We ran r2SCAN meta-GGA on MgSn7O8 (#160) and found that its calculated smallest direct gap is 0.604 eV.
We ran MACE-MPA-0 (machine-learned potential) on KAsO2 (#57) (-2% (100) biaxial strain) and found that its mean atomic volume is 19 A^3/atom. In experiments on unstrained KAsO2 (Pbcm), the volume is 18.03 Å³/atom (diffraction).
We ran DFT (PBE) on an isolated sheet of GaS (remark: without LO-TO splitting) and found that its highest Γ-point phonon frequency is 348 cm-1.
When SrMgTe4 (P21/c) is calculated with PET-OMAD-S (machine-learned potential), the min. optical phonon freq. at Γ (imag. as negative) is 15.97 cm-1.
We ran DFT-LDA on VMoN2 (P-3m1) (+3% biaxial strain in the (0001) plane, other dimensions held) and found that its N(E) within ~0.2 eV of EF is 0.506 states/eV per atom and its mean Fermi speed is 4.561 10⁵ m/s.
When Ru7Co (#47) (+0.8% (001) biaxial strain) is calculated with DFT (PBE), the maximum first-shell bond length around cobalt is 2.704 angstrom and the lattice strain perpendicular to the (001) planes is -0.431 %.
We ran SCAN on ZnHgSSe (#25) (-3% (001) biaxial strain) and found that its calculated smallest direct gap is 0.344 eV.
When SnSiGeAs4 (#3) (-1% (001) biaxial strain) is calculated with DFT (PBE), the strain-induced change in total energy is 1.283 meV/atom and the mean in-plane stress σ∥ (positive = tensile) is -0.835 GPa.
We ran PET-OMAD-S (machine-learned potential) on SnSi3C2Ge2 (#8) and found that its ΔHf is 0.2 eV atom⁻¹.
When GeSiCSn (P3m1) (+2.4% uniaxial strain along [0001]) is calculated with r2SCAN meta-GGA, the calculated energy band gap is 0.0 eV.
We ran r2SCAN meta-GGA on SnSi5C6 (#5) (at 15 gigapascals) and found that its length of lattice vector a is 9.763 angstrom, its b-axis lattice constant is 4.378 angstrom, its c is 6.183 angstrom, its mass density is 4.384 g/cm³, its average nearest-neighbor distance ⟨dNN⟩ is 1.865 angstrom and its distance from tin to the closest atom in its first coordination shell is 2.072 angstrom.
We ran DFT-LDA on TiHf3C3N (#160) (-0.5% (0001) biaxial strain) and found that its N(E) within ~0.2 eV of EF is 0.195 states/eV per atom.